Computed values

Sc5Ge3 (space group P63/mcm); HSE06; volume per atom: 20.1 A^3/atom
Li4GeS4 (space group Pnma); r2SCAN+rVV10; volume per atom: 18.4 A^3/atom; vs experiment: volume = 18.59 Å³/atom (diffraction)
C15 ZrV2 (space group Fd-3m); optB86b-vdW; volume per atom: 16.2 A^3/atom; vs experiment: volume = 17.09 Å³/atom (diffraction)
half-Heusler MnPtSn (space group F-43m); PBE0; volume per atom: 20.4 A^3/atom; vs experiment: volume = 20.48 Å³/atom (diffraction)